Task: estimate the hybrid DFT (HSE06) result for TaMoSi3C5 (R3m).
Answer: calculated band gap 0.00 eV

Task: estimate the HSE06+D3(BJ) result for Mo2ReSnS8 (Pmm2) (Pmm2 chemical order, 0% hetero-pairs).
Answer: calculated band gap 0.00 eV

Task: estimate the HSE06+D3 result for C8H8Br4 (P21/c) ((001) plane strained biaxially by +1.5%).
Answer: calculated band gap 4.58 eV

Task: estimate the hybrid DFT (HSE06) result for Mn3SnGe2 (P6/mmm).
Answer: calculated band gap 0.00 eV

Task: estimate the DFT (LDA) result for TiPt2S2Se4 (P-3m1) (ε_biax = +2% in the (0001) plane, all other strains zero).
Answer: calculated band gap 0.00 eV

Task: estimate the GW (G0W0@r²SCAN) result for Na2MnSiSe4 (P-4) ((100) plane strained biaxially by +0.5%).
Answer: calculated band gap 3.16 eV

Task: estimate the hybrid DFT (HSE06) result for HfTi2Si3 (C2/c).
Answer: calculated band gap 0.00 eV

Task: estimate the HSE06+D3 result for β-InSe (P63/mmc) (at 2 GPa).
Answer: calculated band gap 1.28 eV
Experiment gives InSe (P63/mmc) at ambient pressure a band gap of 1.34 eV (single crystal, 17 K, optical absorption edge).

Q: What does hybrid DFT (HSE06) give for Cr2MoVN4 (P-6m2) (-1.5% biaxial strain in the (0001) plane)?
A: The calculated band gap is 0.00 eV.

Q: What does hybrid DFT (HSE06) give for Cr3Co (Pm-3n) (uniaxial strain ε = -1.6% along [001])?
A: The calculated band gap is 0.00 eV.

Q: What does LDA+U give for gadolinia (P63/mmc)?
A: The calculated band gap is 2.81 eV.
When Gd2O3 (Ia-3) is measured, the band gap is 5.3 eV (approximate).

Q: What does HISS give for HoCsSe2 (R-3m)?
A: The calculated band gap is 2.83 eV.

Task: estimate the hybrid DFT (HSE06) result for Y2Co4SiGe (Amm2) (ferromagnetic (100) planes stacked antiferromagnetically).
Answer: calculated band gap 0.00 eV

Q: What does DFT (LDA) give for Bi2AlS4I (C2/m)?
A: The calculated band gap is 1.50 eV.

Task: estimate the DD-r²SCANH result for sodium hexafluorotantalate (Fm-3m) ((111) plane strained biaxially by +3%).
Answer: calculated band gap 13.09 eV

Q: What does LAK give for L21 Ni2CuSn (uniaxial strain ε = +1.5% along [001])?
A: The calculated band gap is 0.00 eV.

Task: estimate the HSEsol result for β-CuCNS (R3m) ((10-10) plane strained biaxially by -1%).
Answer: calculated band gap 3.35 eV
As measured, unstrained CuCNS (beta, hexagonal (rhombohedral), R3m) has a band gap of 3.6 eV (powder, UV-visible absorption).

Task: estimate the LAK result for IrNiSi4 (R-3m).
Answer: calculated band gap 0.00 eV

Task: estimate the PBE0 result for BaSrH2Br4 (Pm).
Answer: calculated band gap 6.61 eV

Q: What does DFT (LDA) give for Ti3Ga (I4/mmm) (+1% biaxial strain in the (001) plane)?
A: The calculated band gap is 0.00 eV.

Q: What does r²SCAN+D3(BJ) give for 2H-tantalum disulfide (uniaxial strain ε = +2.4% along [1-100])?
A: The calculated band gap is 0.00 eV.

Q: What does AM05 give for 1T-palladium diselenide (P-3m1)?
A: The calculated band gap is 0.00 eV.
In experiments on PdSe2 (layered pentagonal, Pbca), the band gap is 0.5 eV (optical transmission and reflection).

Q: What does AM05 give for In3Al2P2As3 (Imm2)?
A: The calculated band gap is 0.82 eV.

Task: estimate the HSE06+D3(BJ) result for C6N6O3 (P21).
Answer: calculated band gap 3.78 eV

Task: estimate the DFT (PBEsol) result for CoNi4Al5 (P3m1) (ε_biax = -3.6% in the (0001) plane, all other strains zero).
Answer: calculated band gap 0.00 eV

Task: estimate the hybrid DFT (HSE06) result for monteponite (cadmium oxide) ((001) plane strained biaxially by +1%).
Answer: calculated band gap 0.81 eV
In experiments on unstrained CdO (Fm-3m), the optical gap is 2.5 eV.

Q: What does hybrid DFT (HSE06) give for silver gallium oxide (Pna21) (+3.6% [001]/[010] shear strain)?
A: The calculated band gap is 1.84 eV.
As measured, unstrained AgGaO2 (β, Pna21) has a band gap of 2.1 eV.

Task: estimate the DFT (PBEsol) result for Mo2InC (R3m).
Answer: calculated band gap 0.00 eV

Task: estimate the hybrid DFT (HSE06) result for SrPb2Br6 (R-3m).
Answer: calculated band gap 3.33 eV

Q: What does PBE0 give for OsF2I2 (Cmmm)?
A: The calculated band gap is 2.56 eV.

Q: What does PBE0+SOC give for BaCaTi2O6 (Pmm2) (ε_biax = +2.4% in the (100) plane, all other strains zero)?
A: The calculated band gap is 4.78 eV.

Q: What does revPBE0 give for SrAu2SnSe4 (I222) (at a pressure of 2 GPa)?
A: The calculated band gap is 1.97 eV.